SmBr3 (Cmcm): theory against experiment

Density: expt.: 5.4 g/cm³ (rhombic) | calculated: r2SCAN+rVV10 5.56 g/cm³
Formation energy: expt.: -216 kcal/mol, or -2.34 eV/atom (formation enthalpy, 298 K); -857.2 kJ/mol, or -2.221 eV/atom (formation enthalpy, powder, 298.15 K, solution calorimetry in HCl) | calculated: r2SCAN+rVV10 -2.166 eV/atom